Computed values

1. wurtzite ZnO in P63mc, -1% uniaxial strain along [1-100]: PET-OMAD-S+D3(BJ) (machine-learned potential) (remark: without LO-TO splitting) highest zone-center phonon frequency 541 cm-1; vs expt.: unstrained ZnO (P63mc): highest zone-centre phonon = 551.7 cm⁻¹ (single crystal, 10 K, inelastic neutron scattering)